Calculated properties

compound  symmetry  functional  result  lab value
cubic niobium(II) oxide (NbO)  No. 221  r²SCAN, harmonic  lowest Γ-point optical phonon frequency (r2SCAN, negative if imaginary) 133 cm⁻¹; largest vibrational wavenumber at the Brillouin-zone centre (r2SCAN, LO shift omitted) 495 cm⁻¹; r2SCAN minimum phonon frequency ω_min over cell-doubling modes (< 0 if imaginary) 112 cm⁻¹; r2SCAN most negative phonon frequency (0 if no imaginary modes) 0 cm⁻¹; highest lattice vibrational frequency from the r2SCAN meta-GGA 624 cm⁻¹; average phonon frequency (r2SCAN) 323 cm⁻¹  -
tetragonal AsTe₃Y₂  No. 115  anisotropic Eliashberg theory in PBEsol  anisotropic Eliashberg Tc 0.1 K  -
BiCuS2  Cmc21  r²SCAN  volume per atom 22.3 Å3/atom  BiCuS2 (Pnma): volume = 21.85 Å³/atom (diffraction)
KCa4As3  P4/mmm  HSE  calculated minimum direct energy gap 1.09 eV  -
tetragonal LaRu₂P₂ (lanthanum ruthenium phosphide)  No. 139  isotropic Eliashberg theory in PBEsol  isotropic Eliashberg Tc 3.0 K  superconducting temperature = 4.4 K (single crystal, onset, electrical resistivity)
triclinic Ga₂PbS₆Si  No. 1  HSE  calculated minimum direct energy gap 3.37 eV  -
GaAlO3  R-3  HSE  volume per atom 9.0 Å3/atom  -
orthorhombic FO₅Ti₂Y  No. 26  HSE  calculated E_gap 4.62 eV  -